TmRu3B2 (P6/mmm) by r2SCAN meta-GGA -> ε2 at 0.5 eV excluding the intraband (Drude) term 56, ε2 at 0.75 eV excluding the intraband (Drude) term 42, ε2 at 1 eV excluding the intraband (Drude) term 51, ε2 at 1.25 eV excluding the intraband (Drude) term 47, ε2 at 1.5 eV excluding the intraband (Drude) term 21, ε2 at 2 eV excluding the intraband (Drude) term 15
Al₂SrSi₂ (#62) by r2SCAN meta-GGA -> shear modulus G 33.8 GPa, tensile modulus 86.4 GPa, Poisson's ratio ν 0.28, theoretical density 2.95 g/cm^3, bulk modulus of elasticity 64.5 GPa, universal elastic anisotropy index 0.34 [experiment: Al2SrSi2 (alpha, trigonal CaAl2Si2-type, P-3m1): bulk modulus = 64 GPa (powder, 300 K, high-pressure synchrotron XRPD)]
CoCeRb₂O₄ (#82) by r2SCAN+U -> minimum cobalt–oxygen bond distance d_min 1.98 angstrom, minimum cerium–oxygen bond distance d_min 2.12 angstrom, minimum rubidium–oxygen bond distance d_min 2.86 angstrom
Na3TbTm2Te6 (C2/m) by r2SCAN+rVV10 (remark: 4f levels left out) -> E_above_hull 1 meV per atom, theoretical density 6.03 g/cm^3, formation energy with SOC -1.539 eV per atom